Computed values

NOZr4 [C2/c] by DFT-r2SCAN => imaginary part of the dielectric constant due to interband transitions at 0.5 eV 57, imaginary part of the dielectric constant due to interband transitions at 0.75 eV 36, imaginary part of the dielectric constant due to interband transitions at 1 eV 36, imaginary part of the dielectric constant due to interband transitions at 1.25 eV 33, imaginary part of the dielectric constant due to interband transitions at 1.5 eV 23, imaginary part of the dielectric constant due to interband transitions at 2 eV 18
Sr3Al2VO9 [P-3m1] by DFT-r2SCAN => d(log moment)/d(log volume) -0.05, B 181 GPa
NaPuSeTe [R3m] by r2SCAN+rVV10 => m* of holes parallel to the (001) plane 0.48 m_e, hole effective mass along [001] 33 m_e
LaPd4Sb [Cmmm] by DFT-r2SCAN => imaginary part of the dielectric constant due to interband transitions at 3 eV 10, imaginary part of the dielectric constant due to interband transitions at 5 eV 6.2
Ge3LaTa [P63/mmc] by DFT-r2SCAN => Re ε_r at 633 nm wavelength 11, imaginary part of the dielectric function at 633 nm 25
Au2BiPd9 [P4/mmm] by DFT-r2SCAN => V/N 16.1 Å³ per atom
CoGaMnV [P-43m] by DFT-r2SCAN => magnetization M 0.01 μB per atom [expt.: CoGaMnV (alloy, Fm-3m): saturation moment per atom = 0.0925 μB (5 K, magnetization)]
AgPdSn [P4/nmm] by DFT-r2SCAN => reflectivity (450 nm) 55 %, reflectivity (550 nm) 53 %, reflectivity (633 nm) 63 %, reflectivity (650 nm) 66 %